{"compound": "H3KMn", "space_group": "Pm-3m", "method": "GGA-PBEsol", "remark": "without LO-TO splitting", "ω_max(Γ) [cm^-1]": 1078}
{"compound": "ordered Ga0.75Al0.25P", "space_group": "Amm2", "system": "ε_biax = +2% in the (001) plane", "method": "PBE0@PBE", "theoretical minimum direct energy gap [eV]": 2.845}
{"compound": "GeHfO4", "space_group": "I-4m2", "method": "DFT-LDA", "theoretical band-gap energy [eV]": 3.2}
{"compound": "GeO8Ti2Zr", "space_group": "Cmm2", "method": "GGA-PBEsol", "ΔH_f [eV atom⁻¹]": -2.8}
{"compound": "ordered AlP0.5As0.5", "space_group": "Cm", "system": "+1% [100] uniaxial strain", "method": "GGA-PBE", "volume [Å³/atom]": 23}
{"compound": "cubic perovskite AlLaO3", "method": "WC", "theoretical minimum direct energy gap [eV]": 3.542, "lab value": "AlLaO3 (R-3c): band gap = 5.6 eV (single crystal, optical measurement)"}
{"compound": "Al24CrCu", "space_group": "C2/m", "method": "GGA-PBE", "volume [Å³/atom]": 16}
{"compound": "AsGeMgN", "space_group": "P3m1", "method": "GGA-PBEsol", "bulk modulus [GPa]": 71}
{"compound": "I2SSb2Se", "system": "two-dimensional (2D) nanosheet, biaxially strained in plane by +1.5%", "method": "r²SCAN+D3(BJ)", "remark": "doubtful", "hole eff. mass (directional harmonic avg.) [mₑ]": 2.968}
{"compound": "Na3OI", "space_group": "Pm-3m", "system": "+2.4% biaxial strain in the (001) plane", "method": "GGA-PBE", "volume [Å³/atom]": 22}
{"compound": "PdIr", "space_group": "R-3m", "method": "GGA-PBEsol", "theoretical band-gap energy [eV]": 0.0}
{"compound": "ordered Sn0.5GeSi1.5N4", "space_group": "Pm", "system": "ε_biax = -1.2% in the (010) plane", "method": "r2SCAN meta-GGA", "volume [Å³/atom]": 12}
{"compound": "GeN4Si2", "space_group": "Cc", "system": "ε_biax = +1% in the (010) plane", "method": "GFN1-xTB (tight binding)", "theoretical minimum direct energy gap [eV]": 3.522}
{"compound": "Cs2GeI6Pb", "space_group": "Fm-3m", "system": "(001) biaxial strain, ε_∥ = +3%, ε_⊥ = 0", "method": "HSE06@PBE", "theoretical minimum direct energy gap [eV]": 1.331}
{"compound": "Fe2Ho2Mg", "space_group": "P4/mbm", "method": "GGA-PBE", "lattice constant a [Å]": 7.200, "c lattice constant [Å]": 3.996}
{"compound": "Cd3SSeTe", "space_group": "P3m1", "method": "Stillinger-Weber (force field)", "Hill shear modulus [GPa]": 27.52, "VRH-averaged elastic modulus E [GPa]": 69.77, "elastic tensor component C11 [GPa]": 86.00, "elastic tensor component C12 [GPa]": 31.08, "elastic tensor component C13 [GPa]": 30.03, "elastic tensor component C33 [GPa]": 96.76}
{"compound": "AlAs5In5Sb", "space_group": "Pm", "method": "MACE-MPA-0 (machine-learned potential)", "bulk modulus [GPa]": 51}
{"compound": "ordered SnS1.75Se0.25", "space_group": "R3m", "system": "ε_biax = +1.2% in the (0001) plane", "method": "GGA-PBEsol", "theoretical band-gap energy [eV]": 0.8}
{"compound": "O2SSnSr", "space_group": "P4/mmm", "method": "GGA-PBEsol", "theoretical band-gap energy [eV]": 0.0}
{"compound": "InN4Sc2Y", "space_group": "Pmm2", "method": "r2SCAN meta-GGA", "lattice constant a [Å]": 3.291, "cell length b [Å]": 4.661, "c lattice constant [Å]": 6.570, "mass per unit volume [g cm⁻³]": 5.762, "average nearest-neighbor distance [Å]": 2.279, "minimum distance from In to its nearest neighbors [Å]": 2.332}
{"compound": "CoFe", "space_group": "Fd-3m", "method": "MEAM (force field)", "E − E(R-3m ordering) [meV/atom]": -7.363}
{"compound": "CoAu3AgCd3", "space_group": "P4mm", "system": "-0.8% uniaxial strain along [001]", "method": "GGA-PBE", "total magnetic moment per atom [μ_B/atom]": 0.2}
{"compound": "Na2LiInP2", "space_group": "P-4m2", "method": "PET-OMAD-S (machine-learned potential)", "lowest ω_opt(Γ) (< 0 if imaginary) [cm^-1]": 94.34}
{"compound": "ordered Hf0.5Zr0.5Cl2F2", "space_group": "P2", "method": "SevenNet-l3i5+D3(BJ) (machine-learned potential)", "bulk modulus [GPa]": 10}
{"compound": "AlCo2Ni", "space_group": "Pmmm", "system": "lattice fixed to that of Co2PtAl", "method": "GGA-PBE", "near-Fermi-level density of states (DOS, window half-width ≈ 0.2 eV) [states/eV per atom]": 1.422, "⟨v_F⟩ [10⁵ m/s]": 1.875, "DOS spin polarization near E_F [%]": -73.07, "max. atomic spin moment m_s [μB]": 1.292}
{"compound": "Nb3O8V", "space_group": "Cmmm", "method": "PET-OMat-S (machine-learned potential)", "bulk modulus [GPa]": 183}
{"compound": "Cr4Ru13Tm2", "space_group": "R3m", "method": "GGA-PBE", "lattice constant a [Å]": 8.806, "c lattice constant [Å]": 12.80}
{"compound": "ordered Hg0.125Zn0.875Te", "space_group": "Pm", "method": "r2SCAN meta-GGA", "volume [Å³/atom]": 29}
{"compound": "Co2PdPt", "space_group": "P4mm", "system": "ε_biax = -2.4% in the (110) plane", "method": "GGA-PBE", "theoretical band-gap energy [eV]": 0.0}
{"compound": "3R-CuO2Sc", "method": "HSE06 hybrid DFT", "theoretical band-gap energy [eV]": 3.7, "lab value": "optical gap = 3.88 eV (3-layer polytype, powder, UV-vis absorption spectra)"}
{"compound": "Ge2Sb2Te5", "space_group": "Cm", "system": "-3% [001] uniaxial strain", "method": "PET-MAD-S 1.6 (machine-learned potential)", "volume [Å³/atom]": 31}
{"compound": "C2SiTi", "space_group": "P3m1", "system": "P3m1-ordered, unlike-pair fraction 38%", "method": "HSEsol", "theoretical band-gap energy [eV]": 1.8}